Simulation summary

| Crystal | Space group | Theory | Atomic volume [Å^3/atom] | expt. |
|---|---|---|---|---|
| GeSi<sub>3</sub> | No. 12 | DFT (PBEsol) | 21 | - |
| beta-HgS | F-43m | BLYP+D3(BJ) | 26 | volume 25.05 Å³/atom (diffraction) |